Calculated properties

PET-OMat-S (machine-learned potential) gives γ-germanium telluride (Pnma, no. 62) (remark: doubtful: it includes the strain energy of another functional's geometry) an energy of formation of -0.08 eV/atom. Measurements on GeTe (R3m) find a formation enthalpy of -49.6 kJ/mol, or -0.257 eV per atom (at 298 K).
MACE-MPA-0 (machine-learned potential) gives Ir3RhO8 (Cmmm, no. 65) a bulk modulus of 240 GPa.
PBE gives cubic spinel germanium nitride a mean electron mass of 0.18 m_e.
r²SCAN predicts that inverse spinel magnesium gallate (Imma, no. 74) (-0.8% uniaxial strain along [010]) has a volume of 10.1 Å³/atom.
PBE+U predicts that YCuMn3O8 (P3m1) has an energy of formation of -2.08 eV/atom.
PBEsol gives GeSi3O8 (C2, no. 5) (+2.4% uniaxial strain along [010]) a longest distance from O to its first shell of neighbours of 1.744 Å and a mean transverse strain of 0.045 %.
PBE0@PBE predicts that zinc blende beryllium sulfide (-3% uniaxial strain along [001], other dimensions held) has a calculated smallest direct gap of 7.453 eV.
r²SCAN gives ZrHfCaBaO6 (I-4, no. 82) (+1% biaxial strain in the (100) plane) (remark: doubtful) a hole mass (harmonic mean over directions) of 1.369 m_e.
PBEsol predicts that TiSiC2 (R3m, no. 160) has a calculated smallest direct gap of 1.357 eV.
r²SCAN predicts that SnTe (Fm-3m) (on the lattice of GeTe) has a mean distance to the nearest neighbour of 2.987 Å and a mean distance from the Sn site to its 6 nearest neighbours of 2.987 Å.
PBEsol gives TiTaNb2N4 (P4/mmm) (at 3 GPa) a density of states within about 0.2 eV of the Fermi level of 0.441 states/eV per atom.
GFN1-xTB (tight binding) predicts that MoTi3CN3 (Amm2, no. 38) (-2% biaxial strain in the (001) plane) has an energy relative to the unstrained cell of 7.466 meV/atom and a mean in-plane stress, positive in tension of -6.942 GPa.
LDA predicts that Bi2Sb4Se2Te7 (Cm) (remark: doubtful: it includes the strain energy of another functional's geometry) has an energy of formation of -0.16 eV/atom.
PET-OMat-S (machine-learned potential) predicts that SbI4 (Imma, no. 74) (remark: doubtful: it includes the strain energy of another functional's geometry) has an energy of formation of -0.28 eV/atom.
r²SCAN gives Nb2TaSrO6 (Amm2, no. 38) (-3% biaxial strain in the (100) plane, other dimensions held) a density of states within about 0.2 eV of the Fermi level of 0.320 states/eV per atom, an energy relative to the unstrained cell of 38.32 meV/atom and a mean in-plane stress, positive in tension of -16.90 GPa.
MACE-MPA-0 (machine-learned potential) predicts that WV (Cmmm, no. 65) (-2% biaxial strain in the (001) plane) has an energy relative to the unstrained cell of 18.01 meV/atom and a mean in-plane stress, positive in tension of -9.994 GPa.
r²SCAN gives Zr4MoC5 (R-3m) (+2.4% uniaxial strain along [0001]) a lattice constant a of 3.261 Å, a lattice constant c of 41.10 Å, a density of 6.858 g/cm³, a mean distance to the nearest neighbour of 2.312 Å, a shortest distance from Mo to its first shell of neighbours of 2.247 Å and a longest distance from Mo to its first shell of neighbours of 2.247 Å.
PBEsol predicts that CoFeLa2O6 (P-1, no. 2) (+3% uniaxial strain along [100]) has a longest distance from O to its first shell of neighbours of 1.990 Å and a mean transverse strain of -0.837 %.
GFN1-xTB (tight binding) gives SnSi3CGe3 (Pm, no. 6) (+3% biaxial strain in the (001) plane) a density of states within about 0.2 eV of the Fermi level of 0.194 states/eV per atom, an energy relative to the unstrained cell of 10.44 meV/atom and a mean in-plane stress, positive in tension of 2.939 GPa.
rev-vdW-DF2 gives Ga3Y (Pm-3m, no. 221) a density of states within about 0.2 eV of the Fermi level of 0.402 states/eV per atom, a shear modulus (Hill average) of 39.02 GPa, a Young's modulus (Hill average) of 98.64 GPa, an elastic constant C11 of 120.2 GPa, an elastic constant C12 of 44.33 GPa and an elastic constant C44 of 39.75 GPa.
PBE gives Al4P2AsSb (Cm) (+3% uniaxial strain along [010]) a lattice constant a of 13.44 Å, a lattice constant b of 4.180 Å, a lattice constant c of 6.958 Å, a density of 3.171 g/cm³, a mean distance to the nearest neighbour of 2.439 Å and a shortest distance from Sb to its first shell of neighbours of 2.618 Å.
PBEsol gives a sheet of niobium disulfide a density of states within about 0.2 eV of the Fermi level of 0.839 states/eV per atom and a mean in-plane Young's modulus of the sheet of 94.35 N/m.
BLYP predicts that Hf2Rh (I4/mcm) has an energy of formation of -0.61 eV/atom. Measurements on Hf2Rh (Fd-3m) find a formation enthalpy of -201 kJ/mol (give or take 0.016).
PBEsol gives matlockite-type SrFCl (P4/nmm) a mean electron mass of 0.54 m_e.
HSE06 gives LuYLa2O6 (P3m1, no. 156) (+1.5% uniaxial strain along [11-20]) a calculated smallest direct gap of 5.130 eV.
PBEsol gives Al3Hf3C5 (P63/mmc, no. 194) (-2% biaxial strain in the (0001) plane) a volume of 11.4 Å³/atom.
HSE06 predicts that SnGe9Si2 (P3m1, no. 156) (+2.4% biaxial strain in the (0001) plane) has a calculated band gap of 0.00 eV.
PBE predicts that cubic KCdF3 (Pm-3m) has a volume of 17.9 Å³/atom. Experimentally, KCdF3 (Pnma) has a volume of 16.13 Å³/atom (diffraction).
revPBE predicts that a sheet of SnHfSeS3 (-1.6% uniaxial strain in its plane, at right angles to a shortest lattice vector) (remark: doubtful: the gap is so narrow that the bands may be inverted) has a hole mass (harmonic mean over directions) of 0.390 m_e.
HSEsol gives antiperovskite Sr3SnO (Pm-3m) a calculated smallest direct gap of 0.174 eV.
r²SCAN gives rock salt rubidium bromide a hole mass (harmonic mean over directions) of 1.528 m_e and a melting point of 876.1 K. When it is measured, the melting point is 682 °C (cubic).
HSE06@PBE gives Hf3SiO8 (P2/m, no. 10) (at 8 GPa) a calculated band gap of 4.99 eV.